compound, space group, case, method, remark, result, observed
Cd1 Te1, -, "thin (110)-oriented layer, approximately 9 Å thick, with S on the outermost Te sites", DFT-PBEsol, -, ionization energy 5.57 eV, -
orthorhombic ordered Ge0.5Si0.5O2, P21212, -, DFT-PBE, -, lattice constant a 4.236 Å; lattice constant b 4.682 Å; lattice constant c 5.256 Å, -
monoclinic Mo3 Re1 S4 Se4, Pm, "substitutional Br on the S site (site 2 of 4), doped with 12.5% bromine", DFT (LDA), -, density of states within about 0.4 eV of the Fermi level 0.195 states/eV per atom, -
(0 0 1) rock salt InAs surface, -, 14.4 Å thick, DFT-PBE, -, surface energy 0.31 J/m2, "InAs (F-43m): surface energy = 0.43 J/m² (single crystal, (110) face, indentation)"
(11-20) rhombohedral Cd1 Pb1 S1 Te1 surface, R3m, 8.5 Å thick, RPBE, -, ionization energy 5.21 eV, -
monoclinic As2 Ba1 Ni2, C2/m, -, MACE-MPA-0 (machine-learned potential), -, formation energy -0.65 eV/atom, -
monoclinic N4 Nb1 O4 Ta3, Cm, -, DFT-PBE, -, volume 13.7 Å³/atom, -
rhombohedral GeSe, -, "free-standing 2D crystal, 1 ML", DFT (LDA), -, mean electron effective mass 0.32 m_e, -
Ga5AlAs6, P3m1, "neutral As-on-Ga antisite (site 3 of 5), 36-atom cell, from the pure elements", revPBE+D3, doubtful: it includes the strain energy of another functional's geometry, formation energy 2.01 eV, -
HfSn3Te6S2, -, sheet, optB88-vdW, doubtful, work function 5.44 eV, -
La3Si2, P4/mbm, "Lu substituting for La (4-fold site), 1 in 18", DFT-PBE, -, density of states within about 0.4 eV of the Fermi level 0.986 states/eV per atom, -
tetradymite-type Sb2SeTe2, -, "free-standing 2D crystal, number of layers: 3", PET-OMat-S+D3(BJ) (machine-learned potential), -, cleavage energy 0.40 J/m2, -
Bi2Te3, R-3m, -, PBE+D3(BJ), -, volume 33.6 Å³/atom, volume = 33.87 Å³/atom (diffraction)
tetragonal ordered Hf0.5Zr0.5Se2, I-4m2, "neutral Zr monovacancy, cell size N_atoms = 30", DFT-PBEsol, "doubtful: the moment doesn't fit the electron count, so bands are partly filled on this k-mesh", net spin moment of the cell 1.173 μB; largest spin moment on one atom 0.070 μB, -
InScN2, Cm, "neutral N interstitial, 36-atom cell, from the pure elements", DFT-PBEsol, -, formation energy 2.50 eV, -
hexagonal B4 Cr1 Fe1, P-6m2, "neutral Cr on the Fe site, supercell size: 24 atoms, reference: pure elements", DFT-PBE, doubtful: it includes the strain energy of another functional's geometry, formation energy 0.05 eV, -
ramsdellite MnO2, Pnma, "(001) surface, 4.6 Å film", DFT-PBE, not the ground state, electron affinity 6.04 eV, "MnO2 (β, P42/mnm): electron affinity = 5.29 eV (pyrolytic, high vacuum after heat treatment)"
trigonal N2 Ti1 W1, P-3m1, "neutral N monovacancy, supercell size: 36 atoms, reference: pure elements", DFT-PBEsol, -, formation energy 3.57 eV, -
vacancy-ordered double perovskite Cs2SnCl6, -, "neutral Cl monovacancy, supercell size: 36 atoms, reference: pure elements", SevenNet-0+D3(BJ) (machine-learned potential), -, formation energy 1.72 eV, -
monoclinic ordered NbAs0.25P0.75, Cm, "neutral Nb monovacancy (site 2 of 4), cell size N_atoms = 24", DFT-PBE, -, mean outward shift of the defect site's first shell of neighbours -0.017 Å; largest shift of a host atom 0.110 Å, -
orthorhombic ordered GaP0.5As0.5, Pmn21, "substitutional Te on the P site, 1/8 substitution", DFT (r2SCAN), -, lattice constant a 3.983 Å; lattice constant b 7.948 Å; lattice constant c 5.598 Å; mean distance from the doped site to its 4 nearest neighbours 2.681 Å; change in volume per atom 3.258 %, -
monoclinic Se7 Ta2 Te1 W2, Cm, -, PBE+D3(BJ), -, formation energy -0.61 eV/atom, -
(11-20) rhombohedral ordered Ga0.6In0.4Sb surface, R3m, 6.7 Å thick, DFT-PBEsol, -, surface energy 0.50 J/m2, -
monoclinic Ge2 Hf1 N8 Si3, Cm, -, PET-MAD-S 1.6 (machine-learned potential), -, volume 9.7 Å³/atom, -